Within PBE, Zn2SSe (space group P3m1) (-1.5% (0001) biaxial strain) is found to have a lattice parameter a of 3.889 Å, a unit cell dimension c of 6.540 Å, a density ρ of 4.687 g/cc, a mean nearest-neighbour distance of 2.378 Å, a shortest center-to-vertex distance in the Zn coordination polyhedron of 2.354 Å and a longest Zn bond length in the first coordination shell of 2.483 Å.

Within PBEsol, Al3AsBi2 (space group P3m1) (remark: without LO-TO splitting) is found to have a top zone-centre optical mode of 340 1/cm.

Within LDA, MoN (space group C2/m) (remark: doubtful: it includes the strain energy of another functional's geometry) is found to have an energy relative to the P63/mmc phase of 342.1 meV per atom.

Tm2Mn21B6 (space group Fm-3m) was studied in PBE (remark: 4f levels left out), where its calculated lowest unoccupied minus highest occupied band energy on the Brillouin-zone sampling grid (can exceed the band gap, 0 if smaller than 0.1 eV) equals 0.00 eV.

Within HSEsol, MgHg2CoO4 (space group Cm) (constrained to the MgCd2CoO4 lattice) is found to have a maximum local spin moment of 2.411 μ_B.

Within MACE-MPA-0 (machine-learned potential), Zn2HgS2Se (space group Cm) is found to have an average volume per atom of 23 Å^3/atom.

Within PBEsol, anatase (TiO2) (-0.5% (110) biaxial strain) is found to have an average electron effective mass of 0.56 m0. In the lab, unstrained TiO2 (anatase, I41/amd) shows an electron mass of 1 m_e (approximate).

Within PBE, α-Bi is found to have an average volume per atom of 37 Å^3/atom. Measurements on it find a volume of 35.38 Å³/atom (diffraction).

Sn2N (space group I41/amd) was studied in MACE-MPA-0 (machine-learned potential) (remark: doubtful: it relaxed to a cell whose proportions differ from the given one's by over 8%; without LO-TO splitting), where its top zone-centre optical mode equals 414 1/cm.

Au2AgIn (space group P-6m2) was studied in r2SCAN, where its electronic density of states near the Fermi level (within about 0.2 eV) equals 0.240 states/eV per atom and its mean carrier speed at the Fermi energy equals 10.84 10⁵ m/s.

Within PBE, MgZnO2 (space group Cm) (-0.75% uniaxial strain along [100]) is found to have an average volume per atom of 12 Å^3/atom.

Pt3IrSi4 (space group Pm) was studied in PET-OMat-S (machine-learned potential), where its wavenumber of the lowest-lying optical phonon at the Brillouin zone centre (negative if imaginary) equals 27.70 1/cm.

rhombohedral BiAlO3 (space group R3c) was studied in PBEsol, where its calculated band gap Eg equals 2.8 eV.

Within r2SCAN, Al4NAs2Sb (space group Pmm2) is found to have an average volume per atom of 20 Å^3/atom.

Within LDA, ideal β-cristobalite GeO2 (space group Fd-3m) is found to have a calculated band gap Eg of 3.0 eV. Experimentally, GeO2 (rutile, P42/mnm) has a band gap of 4.68 eV.

Within PET-MAD-S 1.6 (machine-learned potential), Cu2InGaSe4 (space group I-4) is found to have an average volume per atom of 23 Å^3/atom.

Within r2SCAN, Ge7S3Se4 (space group R3m) (14% unlike-species pairs, R3m ordering) (remark: doubtful: it includes the strain energy of another functional's geometry) is found to have an E_f of -0.2 eV atom⁻¹.

Within LDA, In3Ga2AlP6 (space group Cm) (+1.5% biaxial strain in the (001) plane) is found to have a lattice parameter a of 20.99 Å, a b lattice parameter of 4.030 Å, a unit cell dimension c of 6.830 Å, a density ρ of 4.271 g/cc, a mean nearest-neighbour distance of 2.398 Å and a shortest center-to-vertex distance in the Al coordination polyhedron of 2.369 Å.

As2Sb2S3Se3 (space group R3m) (1 GPa) was studied in PBE+D3(BJ), where its lattice parameter a equals 3.802 Å, its unit cell dimension c equals 53.68 Å, its density ρ equals 5.384 g/cc, its mean nearest-neighbour distance equals 2.651 Å and its mean bond length between the As site and its 6 nearest neighbours equals 2.684 Å.

Within MACE-MPA-0 (machine-learned potential), PtPd2NiSi4 (space group P4mm) is found to have a bulk modulus of 168 GPa.

Within CHGNet 0.3.0 (machine-learned potential), La4Ni3O8 (space group I4/mmm) (+2% biaxial strain parallel to (001), zero out-of-plane strain) is found to have a strain energy per atom of 8.526 meV per atom and a half-trace of the in-plane stress tensor (compression negative) of 4.642 GPa.

Within PBE0, In2Te5 (space group I4/m) is found to have a calculated band gap Eg of 2.1 eV.

Within PBE, Au2HfS3 (space group Cc) is found to have a calculated band gap Eg of 2.1 eV.

Within WC, cubic K2SnCl6 is found to have a calculated band gap Eg of 2.4 eV.

Within LDA, α-Li3N (uniaxial strain ε = +0.5% along [0001]) is found to have a calculated minimum direct band gap of 1.374 eV.

Within MACE-MPA-0 (machine-learned potential), Zr6HfGeO16 (space group C2) is found to have an average volume per atom of 12 Å^3/atom.

Within PET-OMAD-S (machine-learned potential), an ultrathin sheet of HfSnTe4 is found to have an E_f of -0.4 eV atom⁻¹.

Al5BN6 (space group P3m1) was studied in GW (G0W0@PBE), where its calculated minimum direct band gap equals 5.731 eV.

Within PBE, Hf2TiC3 (space group I4/mmm) is found to have a wavenumber of the lowest-lying optical phonon at the Brillouin zone centre (negative if imaginary) of 133.3 1/cm.

Within LDA, an ultrathin sheet of GeS (in-plane uniaxial ε = +2.4%, ⊥ shortest lattice translation) is found to have an ionization potential of 4.8 eV.

SrBaMn2O5 (space group Pmmm) was studied in MACE-MPA-0 (machine-learned potential), where its wavenumber of the lowest-lying optical phonon at the Brillouin zone centre (negative if imaginary) equals 52.72 1/cm.

SnGeSi2O8 (space group C2/m) was studied in PBE, where its E_f equals -1.9 eV atom⁻¹.